DFT results

Q: What does SOGGA give for trigonal Zr$_{2}$PdLi$_{3}$Al$_{2}$ (space group P3m1)?
A: The calculated band gap is 0.00 eV.

Task: estimate the AM05 result for cubic Pd$_{2}$CoSn (space group F$\bar{4}$3m).
Answer: calculated band gap 0.00 eV

Q: What does DFT-HSE06 give for orthorhombic FeCo$_{4}$Pt$_{6}$Cu (space group Pmm2) (remark: doubtful: the cell isn't fully relaxed)?
A: The calculated band gap is 0.00 eV.

Task: estimate the rVV10 result for triclinic C$_{12}$H$_{14}$Cl$_{4}$N$_{4}$O$_{2}$Pt (space group P$\bar{1}$).
Answer: calculated band gap 1.42 eV

Task: estimate the HSE06+D3(BJ) result for ZnSnS3 (space group R-3).
Answer: calculated band gap 2.24 eV

Q: What does PBEsol+DMFT give for monoclinic Mn$_{4}$As$_{3}$ (space group C2/m) (remark: not the ground state)?
A: The calculated band gap is 0.00 eV.

Q: What does r2SCAN+rVV10 give for CrO3Si (space group #51) (remark: not the ground state)?
A: The calculated band gap is 1.53 eV.

Task: estimate the WC result for tetragonal zinc telluride (space group P4$_{2}$/mnm) (+4.5% shear strain between [110] and [001]).
Answer: calculated band gap 1.07 eV
Experimentally, unstrained ZnTe (F-43m) has a band gap of 2.3 eV (300 K).

Task: estimate the HISS result for NbP (space group Pnma).
Answer: calculated band gap 0.00 eV
Experimentally, NbP (I41md) has a band gap of 0 eV (a metal, no gap).

Q: What does rVV10 give for monoclinic C$_{2}$H$_{4}$N$_{4}$ (space group Cc)?
A: The calculated band gap is 5.02 eV.

Q: What does HISS give for WMn2AlB4 (space group Pmmm)?
A: The calculated band gap is 0.00 eV.

Q: What does TASK give for orthorhombic carbon ditelluride (space group Cmce) (at 4 GPa)?
A: The calculated band gap is 0.00 eV.